DFT results

Crystal & Symmetry & System & Functional & Remark & Result & experiment \\
\hline
NbSe$_{4}$W & P$\bar{6}$m2 & neutral W-on-Se antisite defect (next to 3 Nb), supercell of 24 atoms & rVV10 & - & density of states within about 0.4 eV of the Fermi level 0.225 states/eV per atom & - \\
Al$_{6}$TaW & P4/mmm & neutral Ta vacancy, supercell of 32 atoms & PBEsol & - & mean outward shift of the defect site's first shell of neighbours -0.043 Å; largest shift of a host atom 0.130 Å & - \\
GaBSb2 & P3m1 & (11-20) surface, 4.0 Å film & PBEsol & - & electron affinity 4.2 eV & - \\
Y$_{2}$O$_{3}$ (yttria) & R$\bar{3}$c & (0001)-oriented surface, 10.1 Å thick film & optB86b-vdW & - & ionization energy 3.7 eV & - \\
HfN$_{6}$Zr$_{5}$ & P$\bar{6}$m2 & neutral Zr vacancy (site 1 of 3), supercell of 36 atoms & optB88-vdW & - & density of states within about 0.4 eV of the Fermi level 0.272 states/eV per atom & - \\
Na3VO4 & I-42m & Zr substituting for V, 1 in 4 & PBE & - & theoretical widest gap near the Fermi level 3.742 eV; theoretical gap between filled and empty levels 0.000 eV & - \\
HfNi$_{2}$Si$_{2}$ & I4/mmm & - & PBE & doubtful: it includes the strain energy of another functional's geometry & formation energy -0.7 eV per atom & - \\
ordered Ge$_{0.75}$Si$_{0.25}$ (010) surface & Imm2 & 6.5 Å slab, dangling bonds saturated with H & HSE06@PBE & - & theoretical smallest direct gap 1.535 eV & - \\
ordered Rb$_{1.5}$K$_{0.5}$HF & I4/mmm & neutral F vacancy, supercell of 32 atoms & revPBE+D3(BJ) & - & net spin moment of the cell 1 μB; largest spin moment on one atom 0.156 μB & - \\
ordered SrSe$_{0.25}$S$_{0.75}$ & Pm$\bar{3}$m & - & r²SCAN & - & electron effective mass 0.41 electron masses & - \\
wurtzite MgTe & P63mc & Al substituting for Mg, 1 in 18 & PBE & doubtful & net spin moment of the cell 0.500 μB; largest spin moment on one atom 0.082 μB & - \\
CHf$_{2}$N$_{2}$Ti & Imm2 & - & r²SCAN & - & density of states within about 0.4 eV of the Fermi level 0.296 states/eV per atom & - \\
HfO$_{6}$PbSrZr & I$\bar{4}$ & - & PBEsol & - & density 8.034 g/cm³; mean distance to the nearest neighbour 2.177 Å; lattice constant a 5.734 Å; lattice constant c 8.305 Å; mean distance from Sr to its 8 nearest neighbours 2.723 Å; mean distance from Pb to its 8 nearest neighbours 2.749 Å & - \\
AuSn2 & Pbca & (001) surface, 5.9 Å film & PBEsol & - & surface energy 0.5 J/m² & - \\
ordered In$_{0.25}$Ga$_{0.5}$Al$_{0.25}$Sb & Cm & - & PBE & - & volume 32 Å³ per atom & - \\
AgCrSe2 & R3m & Cl substituting for Se (6-fold site), 1 in 14 & PBE & - & theoretical widest gap near the Fermi level 0.399 eV; theoretical gap between filled and empty levels 0.000 eV & undoped AgCrSe2 (ordered layered phase, R3m): band gap = 0.5 eV (single crystal, optical conductivity from reflectivity) \\
alpha-GeSe & Pnma & - & MACE-MPA-0 (machine-learned potential) & doubtful: it includes the strain energy of another functional's geometry & formation energy -0.2 eV per atom & formation enthalpy = -50.3 kJ/mol (298.15 K) \\
CdHgS2 & P3m1 & P substituting for S (next to 1 Cd and 3 Hg), 1 in 18 & LDA & - & theoretical gap between filled and empty levels 0.000 eV & - \\
ordered W$_{0.5}$Mo$_{0.5}$SeTe & Pmn2$_{1}$ & two-dimensional crystal, 1 layer thick & PBE+D3(BJ) & doubtful & work function 4.3 eV & - \\
PtTe & R$\bar{3}$m & two-dimensional crystal, 1 layer thick & r²SCAN & - & density of states within about 0.2 eV of the Fermi level 0.556 states/eV per atom & - \\
In$_{3}$S$_{2}$Sb$_{3}$Se$_{4}$Te$_{3}$ & - & two-dimensional crystal & LDA & doubtful: it includes the strain energy of another functional's geometry & energy of mixing from InSbSe2Te and InSbS2Te as such sheets 2.643 meV/atom & - \\
In3GaTe2Se2 & P3m1 & I substituting for Te (next to 3 Ga), 1 in 8 & PBE+D3(BJ) & doubtful & net spin moment of the cell 0.430 μB; largest spin moment on one atom 0.020 μB & - \\
ordered Al$_{0.5}$Ga$_{0.5}$P$_{0.5}$As$_{0.5}$ & Fmm2 & Ni at the Al position (site 1 of 3), doped with 12.5% nickel & PBE & - & theoretical widest gap near the Fermi level 0.710 eV; theoretical gap between filled and empty levels 0.000 eV & - \\
Cu$_{3}$VSe$_{4}$ (copper vanadium selenide) & P$\bar{4}$3m & As at the Se position, doped with 12.5% arsenic & r²SCAN & - & theoretical widest gap near the Fermi level 0.798 eV; theoretical gap between filled and empty levels 0.000 eV & - \\